Calculated properties

Compound & Space group & Case & Theory & Average volume per atom [Å3/atom] & experiment \\
\hline
SnSi$_5$ & P2/m & - & PBEsol & 22.0 & - \\
MgCu$_2$SiS$_4$ & Pmn2$_1$ & biaxial ε$_∥$ = -3.6%, (010) plane & r2SCAN & 18.0 & unstrained MgCu2SiS4 (Pmn21): volume 18.83 Å³/atom (293 K, diffraction) \\
LaY$_5$Sc$_2$O$_{12}$ & P1 & - & MACE-MPA-0 (machine-learned potential) & 14.8 & - \\
RbMg$_3$ZnPAs$_2$ & Pmm2 & - & PBEsol+D3(BJ)+U & 22.3 & - \\